First-principles data

| Formula | Space group | Method | Remark | Top optical phonon [cm-1] | expt. |
|---|---|---|---|---|---|
| CaLu2O4 | Pnma | DFT-r2SCAN | without LO-TO splitting | 657 | - |
| SrCu2O2 | I41/amd | DFT-r2SCAN | without LO-TO splitting | 609 | - |
| Hf2ZrGeO8 | I-42m | DFT-HSE06 | without LO-TO splitting | 779 | - |
| MgTa2O6 | P42/mnm | DFT-HSE06 | without LO-TO splitting | 903 | - |
| BaNd2O4 | Pnma | DFT-r2SCAN | without LO-TO splitting | 562 | - |
| xenotime YPO4 | I41/amd | DFT-HSE06 | without LO-TO splitting | 1074 | highest zone-centre phonon = 1058 cm⁻¹ (Raman) |
| Ho2 S2 Te1 | Immm | DFT-r2SCAN | without LO-TO splitting | 311 | - |
| LuVO₄ (lutetium vanadate) | C2/m | DFT-HSE06 | without LO-TO splitting | 980 | LuVO4 (I41/amd): highest zone-centre phonon = 899 cm⁻¹ (Raman) |
| GdTaO₄ (gadolinium orthotantalate) | I4₁/a | DFT-r2SCAN | without LO-TO splitting | 819 | - |
| zircon-type hafnium(IV) silicate | - | DFT-r2SCAN | without LO-TO splitting | 1026 | highest zone-centre phonon = 1022 cm⁻¹ (powder, Raman spectroscopy) |
| CaAl₂O₄ (calcium monoaluminate) | P2₁/m | DFT-r2SCAN | without LO-TO splitting | 756 | - |
| La2 Mg1 O2 Se2 | P-4m2 | DFT-r2SCAN | without LO-TO splitting | 482 | - |
| Sr2Al2O5 | Ima2 | DFT-r2SCAN | without LO-TO splitting | 879 | - |
| orthorhombic lead hafnium oxide | Pbam | DFT-HSE06 | without LO-TO splitting | 805 | - |